CaHf₈N₂₇Nb₆Zr₁₂ (Fm3̄m) was studied in DFT (PBEsol), where its volume per atom equals 11.4 Å3/atom.
B₄Tl₂Zr₃ (P6̄m2) was studied in r2SCAN+rVV10, where its volume per atom equals 14.8 Å3/atom.
Within HSE06+D3, Cu₃LaS₂Se (Pnma) is found to have a volume per atom of 17.4 Å3/atom.
Within r2SCAN+rVV10, BaBeBiLaS₅ (P2₁2₁2₁) is found to have a volume per atom of 23.2 Å3/atom.
Within r2SCAN meta-GGA, AsNi₉Si₂ (Cmmm) is found to have a volume per atom of 10.7 Å3/atom.
Within r2SCAN meta-GGA, CdGaLiMgO₄ (Pc) is found to have a volume per atom of 12.4 Å3/atom.
Cs₂Li₂SSe (P4/nmm) was studied in HSE06 hybrid DFT, where its volume per atom equals 27.7 Å3/atom.
Within r2SCAN+U, Ca₂N₂Sr (Ibca) is found to have a volume per atom of 19.9 Å3/atom.
Measurements on O5V2 (C2/m) find a volume of 12.42 Å³/atom (diffraction). Within r2SCAN+D4, O₅V₂ (C2/m) is found to have a volume per atom of 12.5 Å3/atom.
Rb₂S₄SeZn₂Zr (Cmcm) was studied in r2SCAN meta-GGA, where its volume per atom equals 25.8 Å3/atom.
Within r2SCAN meta-GGA, C₂Sn₂Ti₃ (P3̄m1) is found to have a volume per atom of 15.0 Å3/atom.
Within r2SCAN meta-GGA, Co₂RuSc₁₂Si₂Sn (Immm) is found to have a volume per atom of 20.2 Å3/atom.
O₅PtRb₂Te (P2₁/m) was studied in r2SCAN meta-GGA, where its volume per atom equals 19.2 Å3/atom.
LiNdS₂ (R3̄m) was studied in r2SCAN+rVV10, where its volume per atom equals 21.8 Å3/atom.
Br₂₄Li₆Sn₈Tl (P1̄) was studied in HSEsol, where its volume per atom equals 30.6 Å3/atom.
Within r2SCAN+rVV10, Cl₃Cu₂GaPd₈Rh₂Te₂₀ (P3̄m1) is found to have a volume per atom of 26.1 Å3/atom.